According to PET-OMAD-S (machine-learned potential), Hg3Zn5S6Te2 [P3m1] has a bulk modulus of 60 GPa. According to GGA-PBEsol, the nickel indium selenide Ni3In2Se2 [R-3m] (uniaxial strain ε = -0.5% along [1-100]) has a volume of 16.6 Å³ per atom. According to PET-OMAD-S (machine-learned potential), Hf2ZnC [Cmcm] has a shear modulus (Hill average) of 82.69 GPa, a Young's modulus (Hill average) of 206.5 GPa, a Poisson's ratio (Hill average) of 0.249, a longitudinal speed of sound in a polycrystal of 4.581 km/s, a transverse speed of sound in a polycrystal of 2.650 km/s and an elastic Debye temperature of 352.6 K. At the GGA-PBEsol level, the lead scandium oxide Pb2Sc2O5 [P4/mmm] shows an electron effective mass of 0.25 electron masses. According to r²SCAN, ordered Sn2HgS1.5Te1.5 [Pm] has an electron effective mass of 0.18 electron masses. At the MACE-MPA-0 (machine-learned potential) level, copper aluminum oxide (CuAlO2) [Pna21] shows a formation energy of -2.02 eV per atom. At the BEEF-vdW level, the W-Ta-Al compound WTa5Al2 [P-4m2] (remark: doubtful: it includes the strain energy of another functional's geometry) shows a formation energy of -0.10 eV per atom. According to N12-SX, the rubidium lanthanum indium oxide Rb2LaInO4 [P2/m] has a computed band gap of 3.49 eV. According to GGA-PBEsol, the sodium lutetium scandium telluride Na2LuScTe4 [P2/m] has a lowest optical phonon at the zone centre (negative if imaginary) of 46.11 cm⁻¹. According to MACE-MPA-0 (machine-learned potential), ZrPd2NiSi4 [Pm] (remark: without LO-TO splitting) has a highest zone-center phonon of 369 cm⁻¹. According to rigid-ion Morse (force field), wadsleyite (Mg2SiO4) [Imma] (+3.6% biaxial strain in the (001) plane) has a volume of 10.3 Å³ per atom. When unstrained Mg2SiO4 (Imma) is measured, the volume is 9.61 Å³/atom (diffraction). At the r²SCAN level, UWB4 [Cmmm] (remark: doubtful) shows a volume of 10.6 Å³ per atom. At the HSEsol+SOC level, La3RhTe2 [I4/mmm] shows a computed band gap of 0.00 eV. At the MS-B86bl level, the Sr-La-Ag-Zn compound SrLaAgZn [Cm] shows a density of states within about 0.4 eV of the Fermi level of 0.898 states/eV per atom. According to HSE06+D3, Bi3SbSeTe5 [R3m] (+3% biaxial strain in the (0001) plane, other dimensions held) has a computed band gap of 0.74 eV. According to rev-vdW-DF2, HgO [P3221] has a volume of 16.6 Å³ per atom. As measured, HgO (Imm2) has a volume of 16.13 Å³/atom (diffraction). According to HSE06, the Ru-Pt-Pd-Cu compound RuPtPdCu [F-43m] (remark: doubtful: it includes the strain energy of another functional's geometry) has a formation energy of 0.04 eV per atom. At the vdW-DF2 level, the Mn-Fe-Ni compound MnFe5Ni2 [Pmmm] shows a density of states within about 0.2 eV of the Fermi level of 1.075 states/eV per atom, a spin polarisation near the Fermi level of -40.95 % and a largest spin moment on one atom of 3.087 μB. According to r²SCAN, ordered K1.5Rb1.5H2Br [C2] (remark: doubtful) has a hole mass (harmonic mean over directions) of 3.222 m_e. At the PET-OMAD-S (machine-learned potential) level, ordered Ag3Al0.5Ga1.5 [Cm] shows a formation energy of -0.03 eV per atom. At the HSE06+D3(BJ) level, copper(I) telluride (Cu2Te) [P4/nmm] shows a computed band gap of 0.00 eV. As measured, Cu2Te (phase not stated) has an optical gap of 1.04 eV (approximate value, optical). At the PET-OMat-S (machine-learned potential) level, the Hf-Fe compound HfFe2 [Fd-3m] shows a formation energy of -0.32 eV per atom. At the r²SCAN level, CuGaSnSe4 [I-4] (+2% biaxial strain in the (001) plane) shows a computed smallest direct gap of 0.819 eV. According to PET-OMAD-S (machine-learned potential), the mercury zinc telluride Hg2ZnTe3 [P-3m1] has a volume of 25.6 Å³ per atom.